Calculated properties

| crystal | symmetry | system | method | atomic volume [A^3/atom] | experimental value |
|---|---|---|---|---|---|
| NaCl-type ThP | - | - | r²SCAN | 25.3 | volume = 24.80 Å³/atom (diffraction) |
| InGaSe3 | #9 | - | r²SCAN+rVV10 | 27.0 | - |
| BaPt2S3 | #92 | - | r²SCAN | 24.0 | volume = 23.55 Å³/atom (diffraction) |
| HgGaAlGeAs4 | #7 | - | r²SCAN | 24.0 | - |
| BiGaO3 | Amm2 | - | r²SCAN | 13.8 | - |
| TiCl2 | #157 | ISPIN = 1 | HSE06+D3 | 19.3 | - |
| HfTiCuGa2Al3 | #25 | - | PBEsol | 15.3 | - |
| FeAl2(PO4)3 | #161 | - | r²SCAN+U | 11.0 | - |
| Ta3C2N | #166 | - | r²SCAN | 10.9 | - |
| InGaAl2S4 | I422 | - | r²SCAN | 22.2 | - |
| Pb2FeRuO6 | #146 | - | HSE06 | 12.4 | - |
| CuCdBS3 | #9 | - | r²SCAN+rVV10 | 18.4 | - |
| Cu2ZnPdO4 | #65 | - | r²SCAN+U | 11.4 | - |
| D011 NiAl3 | - | - | r²SCAN | 14.3 | - |
| KNa2CaFe2(PO4)3 | #15 | - | r²SCAN+U | 12.3 | - |
| Li2MgSnTe4 | #82 | - | r²SCAN+rVV10 | 32.4 | - |
| CaSb2O4 | P42/mbc | - | r²SCAN | 18.7 | - |
| Mo3N2 | Fddd | - | vdW-DF-cx | 11.0 | - |
| GaV4N3 | P-6m2 | - | LDA | 9.5 | - |
| C10H17 | #2 | - | HSE06+D3 | 7.8 | - |
| Ca3V2O8 | #14 | - | PBEsol | 17.2 | - |
| Ta2CN | #160 | - | r²SCAN | 11.0 | - |
| InRh3S6 | #141 | - | r²SCAN+rVV10 | 19.3 | - |
| PrCuIn | #189 | - | r²SCAN | 22.9 | - |